Computed values

Experimentally, C20H18 (C2) has a volume of 9.16 Å³/atom (130 K, diffraction).
Q: What does r2SCAN+D4 give for C20H18 (space group C2)?
A: The cell volume per atom is 8.8 A^3/atom.

Q: What does r2SCAN meta-GGA give for tetragonal intermetallic W$_{3}$Ru$_{2}$Ni (space group P4/mmm)?
A: The cell volume per atom is 14.2 A^3/atom.

Q: What does SG4 give for tetragonal sodium fluoride NaF$_{5}$ (space group I4$_{1}$/amd) (at 20 gigapascals)?
A: The cell volume per atom is 9.9 A^3/atom.

Q: What does GGA-PBEsol give for Fe2PtMnNi4 (space group P4/mmm)?
A: The cell volume per atom is 11.5 A^3/atom.

Task: estimate the MEAM (force field) result for hexagonal intermetallic Mn$_{5}$Co (space group P$\bar{6}$2m).
Answer: cell volume per atom 12.1 A^3/atom

As measured, V2O3 (R-3c) has a volume of 9.88 Å³/atom (diffraction).
Task: estimate the GGA-PBEsol result for rhombohedral vanadium sesquioxide (remark: doubtful).
Answer: cell volume per atom 9.4 A^3/atom

Q: What does r2SCAN meta-GGA give for rhombohedral NaBrF$_{2}$ (space group R$\bar{3}$m) (at 5 gigapascals)?
A: The cell volume per atom is 15.8 A^3/atom.

Task: estimate the r2SCAN meta-GGA result for orthorhombic CaIrGeSn (space group Cmc2$_{1}$) (at 2 gigapascals).
Answer: cell volume per atom 20.1 A^3/atom

Q: What does GGA-PBEsol give for orthorhombic intermetallic ZrTaHf$_{6}$ (space group Amm2)?
A: The cell volume per atom is 21.2 A^3/atom.

Q: What does SCAN+rVV10 give for K2Ca2SbBi (space group P4mm)?
A: The cell volume per atom is 39.2 A^3/atom.

In the lab, LiBi4Nb3O14 (C2/c) shows a volume of 13.56 Å³/atom (293 K, diffraction).
Task: estimate the r2SCAN meta-GGA result for LiBi4Nb3O14 (space group C2/c).
Answer: cell volume per atom 13.7 A^3/atom

Q: What does GGA-PBEsol give for tetragonal intermetallic Rh$_{2}$Al$_{3}$ (space group I4/mmm)?
A: The cell volume per atom is 13.7 A^3/atom.

Measurements on C10H6Te2 (P-1) at ambient pressure find a volume of 13.11 Å³/atom (298 K, diffraction).
Q: What does rVV10 give for triclinic C$_{10}$H$_{6}$Te$_{2}$ (space group P$\bar{1}$) (at 0.5 gigapascals)?
A: The cell volume per atom is 12.2 A^3/atom.

Q: What does optB86b-vdW give for tetragonal intermetallic PtPdAgGa (space group P4mm)?
A: The cell volume per atom is 15.3 A^3/atom.

Q: What does r2SCAN+rVV10 give for orthorhombic SnSi$_{4}$C$_{3}$Ge$_{2}$ (space group Imm2) (+1% isotropic strain within the (100) plane)?
A: The cell volume per atom is 16.2 A^3/atom.

Q: What does r2SCAN meta-GGA give for Ta2Cu2C (space group R-3m)?
A: The cell volume per atom is 13.5 A^3/atom.

Experimentally, Sr2FeMoO6 (I4/mmm) has a volume of 12.28 Å³/atom (diffraction).
Task: estimate the GGA-PBEsol result for tetragonal SFMO (space group P4/mmm) (ordering with P4/mmm symmetry, 33% of pairs unlike) (remark: doubtful).
Answer: cell volume per atom 11.9 A^3/atom

Q: What does PET-MAD-S 1.6 (machine-learned potential) give for cubic intermetallic VRu$_{2}$Ga (space group Pm$\bar{3}$m)?
A: The cell volume per atom is 13.4 A^3/atom.

Task: estimate the r2SCAN meta-GGA result for orthorhombic cesium niobium sulfide CsNbS$_{3}$ (space group Amm2) (remark: doubtful: it relaxed to a cell whose proportions differ from the given one's by over 8%).
Answer: cell volume per atom 30.2 A^3/atom

Experiment gives TiO2 (I41/amd) a volume of 11.35 Å³/atom (298 K, diffraction).
Task: estimate the PBEsol+U result for anatase titanium dioxide.
Answer: cell volume per atom 11.6 A^3/atom

Task: estimate the r2SCAN meta-GGA result for Ag6PNbS8 (space group P-4m2).
Answer: cell volume per atom 29.9 A^3/atom

Q: What does r2SCAN meta-GGA give for V2MoGe (space group Ama2)?
A: The cell volume per atom is 13.9 A^3/atom.

Task: estimate the HSE06 hybrid DFT result for Ti6IrBi (space group Pm-3) (at 6 GPa).
Answer: cell volume per atom 16.2 A^3/atom

In experiments on unstrained Ag2Mo2O7 (P-1), the volume is 13.36 Å³/atom (diffraction).
Task: estimate the r2SCAN meta-GGA result for triclinic silver dimolybdate (-1% isotropic strain within the (100) plane).
Answer: cell volume per atom 13.3 A^3/atom

Q: What does GGA-PBEsol give for TlSe-type In$_{0.5}$Ga$_{0.5}$Te (space group I4/mcm)?
A: The cell volume per atom is 28.3 A^3/atom.

Task: estimate the PET-OMat-S (machine-learned potential) result for orthorhombic platinum germanide Pt$_{5}$Ge (space group Cmmm).
Answer: cell volume per atom 15.6 A^3/atom

Q: What does r2SCAN-L give for NaFeP (space group P4/nmm)?
A: The cell volume per atom is 15.7 A^3/atom.

Q: What does SCAN+rVV10 give for monoclinic Bi$_{2}$AsSe$_{2}$ (space group C2/m)?
A: The cell volume per atom is 27.8 A^3/atom.

Task: estimate the r2SCAN meta-GGA result for orthorhombic intermetallic FeCo$_{4}$Ga$_{3}$ (space group Pmmm) (remark: doubtful).
Answer: cell volume per atom 11.7 A^3/atom

As measured, unstrained SiC (R3m) has a volume of 10.36 Å³/atom (diffraction).
Q: What does Tersoff (force field) give for 87R-SiC (space group R3m) (+2.4% biaxial strain in the (0001) plane)?
A: The cell volume per atom is 10.8 A^3/atom.

Task: estimate the HSE06 hybrid DFT result for monoclinic intermetallic Ni$_{4}$IrCu$_{2}$ (space group C2/m).
Answer: cell volume per atom 11.4 A^3/atom

Task: estimate the r2SCAN meta-GGA result for monoclinic silver bismuth telluride AgBiTe (space group C2/c).
Answer: cell volume per atom 30.4 A^3/atom